First-principles data

Task: estimate the r2SCAN+U+rVV10 result for Cs2MnI4 (#121).
Answer: E_f -1.36 eV/atom

Task: estimate the DFT-r2SCAN result for LiMn2O3 (#71) (transition: Néel).
Answer: magnetic disordering energy 102 meV per spin, ratio of spin-disordered to spin-ordered local moment magnitude 99 % and pressure of the spin-disordered paramagnetic state relative to the magnetically ordered state -0.2 GPa

Q: What does r2SCAN+rVV10 give for antifluorite K2ReCl6?
A: The atomic volume is 25.5 Å^3/atom.
When K2ReCl6 (Fm-3m) is measured, the volume is 26.64 Å³/atom (diffraction).

Q: What does DFT-r2SCAN give for KLi2Bi (#166)?
A: The computed band-gap energy is 0.61 eV.